Simulation summary

Task: estimate the DFT-r2SCAN result for La$_{6}$Co$_{2}$N in C2/m (remark: doubtful: it includes the strain energy of another functional's geometry).
Answer: formation energy -0.33 eV/atom

Q: What does DFT-HSE06 give for Sn4BiTe5 in I4/m (remark: doubtful: it includes the strain energy of another functional's geometry)?
A: The formation energy is -0.20 eV/atom.

Task: estimate the TPSS result for Lu$_{2}$SiGeO$_{7}$ in Cm (remark: doubtful: it includes the strain energy of another functional's geometry).
Answer: formation energy -2.94 eV/atom

Task: estimate the DFT-HSE06 result for Ru$_{6}$Ta$_{3}$Mo$_{3}$Ni$_{4}$ in Fmm2 (remark: doubtful: it includes the strain energy of another functional's geometry).
Answer: formation energy 0.03 eV/atom

Task: estimate the SevenNet-0 (machine-learned potential) result for TaRh in P4/nmm.
Answer: formation energy -0.52 eV/atom

Task: estimate the DFT-PBEsol result for SrAuSbTe3 in P21/m.
Answer: formation energy -0.59 eV/atom

Task: estimate the MS0 result for Ta$_{2}$WMo$_{5}$N$_{8}$ in P3m1 (remark: doubtful: it includes the strain energy of another functional's geometry).
Answer: formation energy -0.42 eV/atom

Q: What does TM give for SrMgPt$_{2}$Sn in I$\bar{4}$m2 (remark: doubtful: it includes the strain energy of another functional's geometry)?
A: The formation energy is -0.72 eV/atom.

As measured, SrWO4 (tetragonal, I41/a) has a formation enthalpy of -1639.7 kJ/mol (298 K).
Q: What does DFT (LDA) give for SrWO$_{4}$ in P2/c?
A: The formation energy is -2.94 eV/atom.

Q: What does DFT-PBEsol give for SrMg$_{5}$ in P6/mmm?
A: The formation energy is -0.05 eV/atom.

Experiment gives VO2 (P21/c) a formation enthalpy of -2.47 eV/atom (298 K).
Q: What does LAK give for VO$_{2}$ in C2/m (remark: doubtful: it includes the strain energy of another functional's geometry)?
A: The formation energy is -2.67 eV/atom.

Task: estimate the PET-OMAD-S (machine-learned potential) result for Cd4Sn3GeAs8 in I-4m2.
Answer: formation energy -0.05 eV/atom

Q: What does MACE-MPA-0 (machine-learned potential) give for FePdSb$_{4}$ in P2$_{1}$/c?
A: The formation energy is -0.13 eV/atom.

Q: What does DFT-r2SCAN give for Y$_{2}$Rh$_{3}$Cu in R$\bar{3}$m?
A: The formation energy is -0.67 eV/atom.

Q: What does DFT-HSE06 give for HgZn$_{3}$Se$_{4}$ in P3m1?
A: The formation energy is -0.71 eV/atom.

Q: What does r²SCAN+SOC give for Na$_{2}$ThAg$_{2}$Se$_{4}$ in C2/m (remark: doubtful: it includes the strain energy of another functional's geometry)?
A: The formation energy is -1.20 eV/atom.

Task: estimate the DFT-PBEsol result for Pd$_{2}$Hf$_{3}$Si$_{4}$ in C2/m.
Answer: formation energy -0.81 eV/atom

Q: What does DFT-HSE06 give for UCuGa in P6$_{3}$/mmc (remark: doubtful: it includes the strain energy of another functional's geometry)?
A: The formation energy is -0.35 eV/atom.

Task: estimate the MS0 result for AgGe$_{2}$As$_{3}$ in Cc (remark: doubtful: it includes the strain energy of another functional's geometry).
Answer: formation energy 0.02 eV/atom

Q: What does vdW-DF-C09 give for NaLiMnBr$_{4}$ in I$\bar{4}$ (remark: doubtful: it includes the strain energy of another functional's geometry)?
A: The formation energy is -1.43 eV/atom.

Task: estimate the DFT-r2SCAN result for MoVS$_{4}$ in Cm (remark: doubtful: it includes the strain energy of another functional's geometry).
Answer: formation energy -0.99 eV/atom

Q: What does r²SCAN+SOC give for CsScCdCl6 in P312 (remark: doubtful: it includes the strain energy of another functional's geometry)?
A: The formation energy is -2.09 eV/atom.

Q: What does DFT-r2SCAN give for Ba$_{2}$Sc$_{2}$Au$_{2}$TeSe$_{5}$ in Pm?
A: The formation energy is -1.54 eV/atom.

Task: estimate the LDA+SOC result for Ge$_{2}$Sb$_{4}$Se$_{3}$Te$_{5}$ in R3m (remark: doubtful: it includes the strain energy of another functional's geometry).
Answer: formation energy -0.09 eV/atom

Task: estimate the PET-OMat-S (machine-learned potential) result for PdGeSe in Pca21.
Answer: formation energy -0.41 eV/atom

Q: What does GAM give for Au$_{3}$In$_{3}$S$_{3}$Te$_{2}$Se in Cm (remark: doubtful: this method may have relaxed the cell to another structure than the given one)?
A: The formation energy is -0.16 eV/atom.

Task: estimate the DFT-r2SCAN result for Mn$_{3}$Co$_{2}$Pt$_{3}$Ni$_{4}$ in P4mm.
Answer: formation energy -0.26 eV/atom

In the lab, YTaO4 (M' monoclinic, P2/c) shows a formation enthalpy of -2067 kJ/mol (powder, 298 K, oxide melt solution calorimetry with literature oxide enthalpies).
Task: estimate the DFT-PBEsol result for YTaO4 in I41md.
Answer: formation energy -3.25 eV/atom

Q: What does r²SCAN+SOC give for VPt$_{4}$Pd$_{2}$ in C2/m (remark: doubtful: it includes the strain energy of another functional's geometry)?
A: The formation energy is -0.26 eV/atom.

Q: What does MACE-MPA-0 (machine-learned potential) give for MgIrO$_{4}$ in P2$_{1}$/c?
A: The formation energy is -1.47 eV/atom.

Q: What does DFT-PBEsol give for LaAgW$_{2}$O$_{8}$ in I$\bar{4}$?
A: The formation energy is -2.27 eV/atom.

Task: estimate the DFT-HSE06 result for NiAl5 in P4/mmm (remark: doubtful: it includes the strain energy of another functional's geometry).
Answer: formation energy -0.22 eV/atom